First-principles data

As measured, Au (Fm-3m) has a resistivity of 2.35 μΩ cm (fcc, 293 K). r2SCAN meta-GGA predicts that Au (space group Fm-3m) has a resistivity at 300 K of 2.9 μΩ cm.

PET-OMat-S (machine-learned potential) predicts that Ru3 Ti2 Y1 (space group P4/mmm, tetragonal) has a formation energy of -0.55 eV/atom.

As measured, HgS (P3221) has a band gap of 2.0 eV. HSE06+D3(BJ) predicts that cinnabar (mercury(II) sulfide) (space group P3221, trigonal) has a computed smallest direct gap of 2.322 eV.

DFT (PBEsol) predicts that YTiAu2Ge2 (space group P3m1) has an elastic Debye temperature of 266.1 K.

DFT-LDA gives AlGaP2 (space group P-4m2) (2 + 2 superlattice) a volume of 20.1 Å³/atom.

DFT (PBEsol) predicts that Hg7 Se6 Te1 (space group R3m, rhombohedral) (at a pressure of 1 GPa) has a lowest optical phonon at the zone centre (negative if imaginary) of 12.63 cm⁻¹.

HSE06 hybrid DFT gives Cd1 N6 (space group C2, monoclinic) ([100] axis strained uniaxially by +1.2%) a computed band gap of 3.51 eV.

DFT (PBEsol) gives Hf3Ru2Cu (space group P4/mmm) a volume of 16.5 Å³/atom.